DFT results

| compound | symmetry | experiment | theory | result |
|---|---|---|---|---|
| ZrMo2O8 | P-3m1 | - | r2SCAN meta-GGA | total magnetic moment per atom 0.00 Bohr magnetons per atom |
| hexagonal ThCo₃Ni₂ | P6/mmm, no. 191 | - | r2SCAN meta-GGA | theoretical density 10.39 g/cm3; decomposition energy (negative if stable) 5 meV/atom; crystal binding energy relative to isolated atoms 5.10 eV per atom; DOS(E_F) 0.79 per eV per atom |
| hexagonal AlTaN₂ | P6₃/mmc, no. 194 | - | r2SCAN meta-GGA | total magnetic moment per atom 0.00 Bohr magnetons per atom |
| CsK4Br5 | P4/nmm | - | r2SCAN+rVV10 | theoretical density 3.03 g/cm3; decomposition energy (negative if stable) 29 meV/atom; crystal binding energy relative to isolated atoms 3.15 eV per atom |
| CrVO4 | Cc | CrVO4 (Cmcm): volume = 11.38 Å³/atom (diffraction) | HSE06+D3 | volume 9.8 Å³ per atom |
| monoclinic MnFeF₆ | P2/c, no. 13 | - | r2SCAN+U | total magnetic moment per atom 0.00 Bohr magnetons per atom |
| ZrNCl | R-3m | - | r2SCAN+D3 | total magnetic moment per atom 0.00 Bohr magnetons per atom |
| orthorhombic FeV₂O₄ | - | - | PBE+U | formation energy from the elements -2.25 eV per atom |
| tetragonal zinc monoxide (ZnO) | P4₂/mnm, no. 136 | ZnO (P63mc): saturation moment per atom = 0.0045 μB (298 K, defect-induced magnetism, 480 nm thick film, maximum versus thickness; bulk is diamagnetic, SQUID magnetometry) | r2SCAN meta-GGA | total magnetic moment per atom 0.00 Bohr magnetons per atom |
| cubic Ni₇O₈ | Fm-3m, no. 225 | - | HSE06 hybrid DFT | formation energy from the elements -1.37 eV per atom |
| FeTa2VO8 | Imm2 | - | r2SCAN+U | formation energy from the elements -2.77 eV per atom |
| orthorhombic PdPt₄Ga₂Al | Pbam, no. 55 | - | DFT (PBE) | formation energy from the elements -0.68 eV per atom |
| elpasolite Cs₂NaTlF₆ | - | - | DFT (PBE) | total magnetic moment per atom 0.00 Bohr magnetons per atom |
| hexagonal SrB₂O₃F₂ | P6₃cm, no. 185 | - | r2SCAN meta-GGA | volume 9.8 Å³ per atom |
| tetragonal NpPd₂Si₂ | I4/mmm, no. 139 | - | r2SCAN meta-GGA | formation energy from the elements -0.84 eV per atom |
| CsCl-type thallium monoiodide | - | TlI (Cmcm): bulk modulus = 17.1 GPa | r2SCAN+rVV10 | incompressibility 23 GPa |